Compound, Symmetry, Case, Functional, Result, observed
HfTiS2Se2, P-3m1, -1% biaxial strain in the (0001) plane, r2SCAN+D3(BJ), lattice constant a 3.549 Å; c 11.90 Å; theoretical density 5.739 g/cm3; mean nearest-neighbour distance 2.538 Å; distance from hafnium to the closest atom in its first coordination shell 2.622 Å; longest Hf–neighbour distance in the first coordination sphere 2.622 Å, -
monoclinic Ti5Mo3C2N2, "C2, no. 5", -, r2SCAN, lattice constant a 5.891 Å; lattice parameter b 8.688 Å; c 5.953 Å; theoretical density 6.314 g/cm3; mean nearest-neighbour distance 2.059 Å; angle β between the conventional lattice vectors a and c 90.83 deg, -
tetragonal Ti4Ir2Co4NiPtAl4, "I-42m, no. 121", "ε_[001] = +2%, uniaxial", r2SCAN, lattice constant a 5.949 Å; c 12.18 Å; theoretical density 9.043 g/cm3; mean nearest-neighbour distance 2.573 Å; distance from nickel to the closest atom in its first coordination shell 2.558 Å; longest Ni–neighbour distance in the first coordination sphere 2.564 Å, -
tetragonal PbSn4S5, "I4, no. 79", -, PBEsol, lattice constant a 9.143 Å; c 5.778 Å; theoretical density 5.792 g/cm3; mean nearest-neighbour distance 2.849 Å, "PbSn4S5 (montesite): density = 5.66 g/cm³ (natural, massive; species status uncertain)"
Rb3FeH6, Fm-3m, -, PBEsol, lattice constant a 8.500 Å; theoretical density 3.443 g/cm3; mean nearest-neighbour distance 1.994 Å, -
hexagonal lanthanum sesquioxide, "P-3m1, no. 164", "ε_[11-20] = +2%, uniaxial", PBEsol, lattice constant a 3.892 Å; c 6.008 Å; theoretical density 6.763 g/cm3; mean nearest-neighbour distance 2.408 Å; distance from lanthanum to the closest atom in its first coordination shell 2.354 Å; longest La–neighbour distance in the first coordination sphere 2.739 Å, "unstrained La2O3 (P-3m1): density = 6.51 g/cm³ (theoretical full density); unstrained La2O3 (hexagonal La2O3 type, P-3m1): a = 3.93, c = 6.12 Å (X-ray diffraction)"
Ag2Ta2Se5S, Cm, -, r2SCAN, lattice constant a 14.72 Å; lattice parameter b 3.516 Å; c 8.110 Å; theoretical density 7.945 g/cm3; mean nearest-neighbour distance 2.584 Å; angle β between the conventional lattice vectors a and c 90.35 deg, -
trigonal ordered ZrS0.2Se1.8, "P3m1, no. 156", -, HSE06+D3, lattice constant a 3.763 Å; c 31.40 Å; theoretical density 5.171 g/cm3; mean nearest-neighbour distance 2.666 Å; distance from zirconium to the closest atom in its first coordination shell 2.565 Å; longest Zr–neighbour distance in the first coordination sphere 2.695 Å, -
rhombohedral diarsenic tritelluride, -, "ε_[0001] = +0.8%, uniaxial", HSE06+D3, lattice constant a 4.018 Å; c 29.58 Å; theoretical density 6.416 g/cm3; mean nearest-neighbour distance 2.834 Å; distance from tellurium to the closest atom in its first coordination shell 2.803 Å; longest Te–neighbour distance in the first coordination sphere 2.957 Å, "unstrained As2Te3 (R-3m): a = 4.047, c = 29.492 Å (300 K, powder diffraction); unstrained As2Te3 (monoclinic, C2/m): density = 6.25 g/cm³"
orthorhombic ordered Sn0.25Ge0.75S, "Pmmm, no. 47", at a pressure of 1 GPa, r2SCAN, lattice constant a 3.863 Å; lattice parameter b 5.484 Å; c 7.759 Å; theoretical density 4.697 g/cm3; mean nearest-neighbour distance 2.699 Å; distance from tin to the closest atom in its first coordination shell 2.742 Å, -
rhombohedral Hf2PtS6, "R-3, no. 148", at a pressure of 2 GPa, r2SCAN+D3(BJ), lattice constant a 6.068 Å; c 17.08 Å; theoretical density 6.807 g/cm3; mean nearest-neighbour distance 2.442 Å; mean bond length between the Pt site and its 6 nearest neighbours 2.420 Å, -
tetragonal ordered Mg0.5Cd0.5Se, "P4/mmm, no. 123", -, r2SCAN, lattice constant a 3.956 Å; c 5.601 Å; theoretical density 5.582 g/cm3; mean nearest-neighbour distance 2.797 Å, -